First-principles data

* ordered In0.5Ga0.5N in P3m1, #156: GGA-PBEsol a-axis length 3.354 Å, unit-cell parameter c 5.500 Å, density 6.587 g/cm³, mean nearest-neighbor separation 1.993 Å, shortest nearest-neighbor distance 1.923 Å
* GeHfN2O in Cm, #8: MACE-MPA-0+D3(BJ) (machine-learned potential) bulk modulus B0 84 GPa
* Cd2AsPSe6 in R3, #146, 2D sheet, 4-layer-thick film: HSE06@PBE calculated E_gap 1.7 eV
* hexagonal Laves phase HfAl2, (10-10) surface, thickness t = 13.5 Å: GGA-PBEsol surface energy 1.9 J m-2
* Sn2ZrTiO6 in R3m: revPBE+U second-order elastic constant C33 129.0 GPa, second-order elastic constant C44 13.43 GPa, ω_max(Γ) of the simulation cell 740.4 1/cm, Hill-averaged Poisson ratio 0.367, speed of sound (longitudinal, polycrystalline) 4.825 km/s, transverse wave speed cT in a polycrystalline solid 2.212 km/s
* PdNiGeSi in P21, #4, (001) surface, thickness t = 11.1 Å: GGA-PBEsol vacuum work function 4.6 eV
* rocksalt TiN in Fm-3m, #225, carbon substituting for nitrogen, 1-in-16 replacement: GGA-PBE a-axis length 4.254 Å, average distance from the impurity site to the 6 nearest atoms 2.107 Å, per-atom volume change ΔV/V0 0.383 %
* CuO in P42/mmc, #131: RPBE near-Fermi-level density of states (DOS, window half-width ≈ 0.2 eV) 0.567 states/eV per atom, Fermi-surface average of vF 2.904 10⁵ m/s
* ThPb in R-3m, #166: MACE-MPA-0 (machine-learned potential) average volume per atom 30 Å^3/atom; vs experimental value: ThPb (I41/amd): volume = 29.15 Å³/atom (diffraction)
* InOCl in Pmmn, #59, 2D sheet, 2-layer-thick film: PBE+D3(BJ) cleaving energy 0.2 J m-2
* InGaAl2P4 in R3m: HSE03 calculated largest Eg near the Fermi energy 1.783 eV, calculated E_LUMO − E_HOMO 1.783 eV
* ordered Hf0.75Zr0.25O2 in P-42m, #111: r²SCAN+rVV10 calculated largest Eg near the Fermi energy 5.001 eV, calculated E_LUMO − E_HOMO 5.001 eV
* Ba3Cd2Sb4 in C2/m, #12, (010) surface, thickness t = 9.9 Å: GGA-PBE (remark: doubtful) vacuum work function 3.3 eV
* ordered Zr0.5Ti0.5B2 in Immm, #71: GGA-PBEsol (remark: doubtful: it includes the strain energy of another functional's geometry) enthalpy of mixing ΔH_mix from the P6/mmm end members TiB2 and ZrB2 47.55 meV per atom
* AlTaO4 in Pbcn: GGA-PBE calculated E_gap 3.4 eV
* HfVN2 in P-6m2, #187, neutral hafnium self-interstitial, simulation box of 32 atoms: r²SCAN max. displacement of host atoms 0.290 Å